DFT results

Calculations on lithium osmium oxide (Li3OsO4) (space group No. 12) with r2SCAN (remark: not the ground state) yield a magnetic moment of 0.29 μB per atom.
With HSE06, we obtain for the Sc-Fe-Ga compound ScFe5Ga7 (space group No. 8) a density of states within about 0.4 eV of the Fermi level of 0.284 states/eV per atom, a spin polarisation near the Fermi level of -22.51 % and a largest spin moment on one atom of 2.976 μB.
With HSE06, we obtain for the (10-10) surface of W-Co compound WCo (space group No. 194) (8.3 Å thick film) a work function of 4.91 eV.
Calculations on Sb_Sc in NiAs-type ScTe (1/18 substitution) with HSE06 yield a density of states within about 0.4 eV of the Fermi level of 0.522 states/eV per atom.
Calculations on La2Y2Sb3Bi (space group No. 139) with MACE-MPA-0 (machine-learned potential) yield a bulk modulus of 52 GPa.
Calculations on TiSnPt2Se8 (space group Cm) with mBEEF yield a computed smallest direct gap of 0.848 eV.
With HSE06, we obtain for the Ru-Rh-Co-Al compound RuRh2Co2Al5 (space group No. 8) a density of states within about 0.2 eV of the Fermi level of 0.133 states/eV per atom.
With r2SCAN+SOC, we obtain for Pb substituting for In (site 3 of 3) in Ca2In8Sn (space group Cmmm) (1 in 24) (remark: doubtful: it includes the strain energy of another functional's geometry) a substitution energy of 0.10 eV.
With r2SCAN, we obtain for the (11-20) surface of Ni2AgCuIn2 (space group P3m1) (4.3 Å film) a mean distance to the nearest neighbour of 2.528 Å, a distance between the film's outermost nuclei of 2.884 Å and a shortest distance between two atoms of 2.397 Å.
With r2SCAN, we obtain for neutral V_Sr in ordered Sr0.5Ca0.5IrSi (space group No. 99) (24-atom supercell, elemental reference states) a formation energy of 2.41 eV.
With PBEsol, we obtain for the (100) surface of neptunium palladium silicide (NpPd2Si2) (space group No. 139) (6.0 Å thick film) (remark: not the ground state) a work function of 4.06 eV.
Calculations on the La-Ag-Cu-Ni compound La4Ag6CuNi (space group No. 42) with MACE-MPA-0 (machine-learned potential) yield a volume of 24.2 Å³ per atom.
With PBEsol, we obtain for the Y-Co-In-Ga compound Y2CoInGa (space group No. 8) a formation energy of -0.47 eV per atom.
Calculations on Ca2PdH4 (space group I4/mmm) with r2SCAN yield a formation energy of -0.64 eV per atom.
Calculations on MnFe2Ni2 (space group P4/mmm) with PBEsol (remark: doubtful: it relaxed to a cell whose proportions differ from the given one's by over 8%) yield a volume of 10.6 Å³ per atom.
Calculations on the (100) surface of Y-Au-Al compound YAu2Al2 (space group No. 139) (4.1 Å thick film) with r2SCAN yield a density of states within about 0.2 eV of the Fermi level of 1.087 states/eV per atom.
Calculations on the (001) surface of AgNO3 (space group P21212) (10.2 Å film) with r2SCAN yield a computed band gap of 2.57 eV.
With MACE-MPA-0 (machine-learned potential), we obtain for ordered Mg0.5Zn0.5Ag(110) surface (space group No. 225) (9.0 Å thick film) a surface energy of 0.78 J/m².
With r2SCAN, we obtain for the (10-10) surface of Nb-V compound NbV2 (space group No. 194) (8.7 Å thick film) a surface energy of 2.74 J/m².
With HSE06, we obtain for Ba substituting for Cs in CsCaAt3 (space group P63/mmc) (1 in 6) a computed widest gap near the Fermi level of 3.046 eV and a largest spin moment on one atom of 0.022 μB.
Calculations on strontium ruthenium silicide (SrRuSi3) (space group No. 107) with PBEsol+DMFT yield a computed band gap of 0.00 eV.
With r2SCAN, we obtain for the (110) surface of Hf-Ag-Zn compound HfAg4Zn5 (space group No. 123) (4.3 Å thick film) a surface energy of 1.07 J/m².
With PBEsol, we obtain for neutral F_i in silver tin fluoride (AgSnF6) (space group No. 2) (32 atoms/cell) a density of states within about 0.4 eV of the Fermi level of 0.380 states/eV per atom.
Calculations on Bi_Ag in cobalt silver sulfide (Co2AgS4) (space group No. 141) (1/4 substitution) with PET-OMat-S (machine-learned potential) yield a substitution energy of 0.38 eV.
Calculations on the (010) surface of lanthanum zinc titanium oxide (La2ZnTiO6) (space group No. 14) (11.2 Å thick film) with HSE12s yield a computed smallest direct gap of 5.076 eV. As measured, bulk La2ZnTiO6 (P21/c) has a band gap of 3.9 eV (powder, diffuse reflectance).
With r2SCAN, we obtain for ordered Sn0.5Ge0.5C4 (space group No. 8) a mean distance from C to its 4 nearest neighbours of 1.734 Å.
Calculations on cadmium selenide (CdSe) (space group No. 59) with LDA yield a volume of 30.2 Å³ per atom. When CdSe (P63mc) is measured, the volume is 28.05 Å³/atom (diffraction).
Calculations on manganese boride (Mn3B4) (space group No. 12) with r2SCAN yield a volume of 8.1 Å³ per atom. Experiment gives Mn3B4 (Immm) a volume of 8.24 Å³/atom (diffraction).
With HSE06, we obtain for Pt_Pd (4-fold site) in palladium telluride (Pd3Te4) (space group No. 141) (1/12 substitution) (remark: doubtful: it includes the strain energy of another functional's geometry) a substitution energy of 0.21 eV.
With HSE06, we obtain for Se substituting for Sb in GaAlSb2 (space group C222) (1 in 16) (remark: doubtful: the cells may differ in a second way, such as a distortion that only some of them made, so their differences needn't come from the stated change) a density of states within about 0.4 eV of the Fermi level of 0.321 states/eV per atom.
With r2SCAN+rVV10, we obtain for InGa3Al2N6 (space group P31m) a computed smallest direct gap of 2.577 eV.
Calculations on Ag2SnSiTe4 (space group Fmm2) with PBEsol+D3 yield a computed gap between filled and empty levels of 0.153 eV.